Simulation summary

- K3BS3 (P21/c): r2SCAN calculated bandgap 3.08 eV
- scandium bismuth selenide Sc5Bi4Se (R-3m), (10-17)-oriented surface: r2SCAN E_vac − EF 3.90 eV
- L10 CoPt (P4/mmm), (201) surface: r2SCAN E_vac − EF 4.79 eV
- yttrium gallium telluride YGaTe3 (Cmc21): r2SCAN+rVV10 volume per atom 34.0 Å³/atom
- RuPS (P213): r2SCAN+rVV10 (remark: the crystal is unstable) reaction energy for loss of solid sulfur 0.15 eV per S atom
- Ag2CdSnSe3S (Cm): r2SCAN+rVV10 K0 53 GPa
- ordered Zr0.75Ti0.25N (R-3m): PBEsol K0 273 GPa
- P4Se5 (Pna21), (100) surface: r2SCAN+D4 (remark: perhaps lowered by a distortion) surface energy σ 0.10 J m⁻²
- ordered Hg0.5Cd0.5Te (R3m): G0W0@r2SCAN smallest vertical quasi-particle gap at the G₀W₀ level with an r²SCAN reference 0.52 eV, lowest direct bandgap relative to the fundamental bandgap (one-shot GW from r2SCAN) 0.00 eV
- orthorhombic holmium orthoferrite: r2SCAN+U volume per atom 11.2 Å³/atom; vs measured: volume = 11.22 Å³/atom (diffraction)
- cadmium beryllium telluride Cd4BeTe5 (I-4): r2SCAN+rVV10 ρ 5.75 g cm⁻³, ΔE vs. competing phases 11 meV per atom, cohesive energy Ec 2.67 eV per atom
- intermetallic Ni2Pd13 (P-1): PBEsol+DMFT at 600 K with a fixed double counting, paramagnetic Eg (DMFT, paramagnetic) 0.0 eV, DMFT mass enhancement 1.43, Sommerfeld coefficient γ per formula unit from DMFT 118.0 mJ/(mol K²), largest equal-time local moment along one axis in DMFT 1.08 μB, largest persistent on-site moment along one axis in the paramagnetic DMFT solution 0.71 μB
- niobium oxide Nb4O5 (I4/m), double counting: following, bands: r2scan, kelvin: 600: r2SCAN+DMFT at 600 K percentage of magnetic-ion-derived states at the poorer edge of the DMFT gap Eg, reported as 0 if Eg is zero or set by a wide band 0.00 %
- Ca4ZrN4 (P-1): HSE06 calculated smallest valence-to-conduction band separation at the same k-point 2.27 eV
- Na2MnTiS4 (P2/m): r2SCAN (remark: the magnetic order is undecided) magnetic moment 0.62 Bohr magnetons per atom
- calcium ruthenium germanide CaRu2Ge2 (I4/mmm): r2SCAN magnetic moment 0.00 Bohr magnetons per atom
- barium scandium oxide Ba3Sc2O6 (I4/mmm): HSE06 calculated smallest valence-to-conduction band separation at the same k-point 3.42 eV, calculated SOC-corrected band gap 3.42 eV
- Cu3AsS4 (Pmn21): HSE06 calculated smallest valence-to-conduction band separation at the same k-point 0.94 eV; vs measured: smallest direct gap = 1.44 eV (optical and photocurrent spectra)
- silver nickel chloride Ag2NiCl4 (Cmmm): HSE06 (remark: the magnetic order is undecided) magnetic moment 0.00 Bohr magnetons per atom
- ZrTi2Ge (Cmcm): PBEsol+DMFT at 600 K with a fixed double counting, paramagnetic Eg (DMFT, paramagnetic) 0.0 eV, DMFT mass enhancement 1.19, Sommerfeld coefficient γ per formula unit from DMFT 9.5 mJ/(mol K²), largest equal-time local moment along one axis in DMFT 1.67 μB, largest persistent on-site moment along one axis in the paramagnetic DMFT solution 0.21 μB
- intermetallic Rb2NaAu7 (Cmmm), (1 1 1)-oriented surface: r2SCAN E_vac − EF 3.17 eV
- rubidium pyroselenite (Rb2Se2O5) (P1): r2SCAN K0 11 GPa
- BaSr2MgSi2O8 (P-3m1): r2SCAN calculated smallest valence-to-conduction band separation at the same k-point 5.92 eV
- delta-Ni2Al3 (P-3m1), (01-12)-oriented surface, spin-unpolarized: r2SCAN surface energy σ 2.02 J m⁻²
- tungsten manganese boride W3MnB3 (Cmcm): r2SCAN volume per atom 10.4 Å³/atom
- cesium iron fluoride CsFeF3 (C2/c): PBEsol+DMFT at 600 K, paramagnetic largest equal-time local moment along one axis in DMFT 3.94 μB, largest persistent on-site moment along one axis in the paramagnetic DMFT solution 3.93 μB, PM-phase electronic gap within DMFT 5.1 eV
- β-yttrium disilicate (C2/m): r2SCAN+rVV10 ΔHf -3.55 eV per atom
- titanium molybdenum carbide Ti2MoC2 (C2/m), (1 0 1)-oriented surface: r2SCAN E_vac − EF 4.22 eV
- rubidium strontium iodide RbSrI3 (Cmcm): r2SCAN magnetic moment 0.00 Bohr magnetons per atom
- eta-manganese(II) nitride, (1 1 0)-oriented surface: r2SCAN surface energy σ 1.01 J m⁻²
- DyMg (Pm-3m), (310) surface: r2SCAN surface energy σ 1.11 J m⁻²
- barium samarium nickel oxide BaSm2NiO5 (Immm): r2SCAN+U (remark: 4f moments left out) maximum local moment m_max 1.61 μB, magnetization 0.00 T, lowest energy among non-FM spin configurations, referenced to FM -54 meV per magnetic atom